According to PBEsol, cubic perovskite cesium cadmium fluoride (space group Pm-3m) has a theoretical widest band gap in the vicinity of the Fermi level of 3.057 eV and a theoretical energy gap between occupied and unoccupied states of 3.057 eV.

At the PBE level, the (010) surface of TiPdSi2 (space group Pmc21) (4.8 Å film) shows an ionisation energy of 4.7 eV.

According to PBE+D3(BJ), Bi2Sb2Se3Te3 (space group C2/m) has a ΔHf of -0.3 eV per atom.

At the PBEsol level, silver aluminum telluride (space group I-42d) shows an elastic tensor component C44 of 23.78 GPa, a νH of 0.343, an isotropic aggregate VP of 3.686 km s⁻¹, a transverse sound velocity vt of the polycrystalline aggregate of 1.802 km s⁻¹ and a Debye temperature derived from elastic moduli of 194.1 K.

At the PET-OMAD-S (machine-learned potential) level, Ga4PAs2Sb(010) surface (space group Cm) (d_slab = 6.2 Å) shows a surface energy per unit area of 0.6 J/m^2.

At the PBEsol level, monoclinic lanthanum tantalate(001) surface (d_slab = 3.8 Å) shows an electron affinity (EA) of 1.7 eV.

According to LDA+U, an atomically thin sheet of shcherbinaite (vanadium pentoxide) (2-layer) has an ionisation energy of 9.0 eV.

At the PBE level, a thin film exposing the (110) face of sodium thallide (thickness t ≈ 8 Å) shows a density of electronic states g(E) within roughly 0.2 eV on either side of the Fermi level of 0.669 states/eV per atom.

At the WC level, hafnium titanate(100) surface (space group I-4m2) (d_slab = 5.9 Å) shows an ionisation energy of 6.5 eV.

According to SevenNet-l3i5 (machine-learned potential), B substituting for C in YTaC2 (space group R-3m) (1 in 14) has an energy of substitution of 0.6 eV.

At the PBE level, TaWN2(11-20) surface (space group P3m1) (d_slab = 6.1 Å) shows an electron affinity (EA) of 3.9 eV.

According to SCAN, bcc molybdenum(111) surface (d_slab = 5.4 Å) has a work function φ of 4.0 eV. As measured, it has a work function of 4.4 eV (single crystal, (111) face, thermionic emission).

According to PBE, a Cd atom occupying a Ga lattice site (CdGa) (site 1 of 2) in Ga2Al3As4Sb (space group Cm) (1/6 substitution) (remark: doubtful) has an energy of substitution of 0.8 eV.

According to MACE-MPA-0 (machine-learned potential), TaSiC2(11-20) surface (space group P3m1) (d_slab = 9.6 Å) has a surface energy per unit area of 1.6 J/m^2.

According to PBE, a neutral Al interstitial (Al_i) in ScGaAl2O6 (space group R3) (40-site supercell) (remark: doubtful) has a cell spin magnetic moment of 0.110 μB and a maximum local spin moment of 0.024 μB.

According to PBE, Ba4Zr2HfPbO12 (space group I4/mmm) has a formation energy referenced to the P4/mmm phases of Ba2ZrPbO6 and Ba2ZrHfO6 of -5.424 meV atom⁻¹.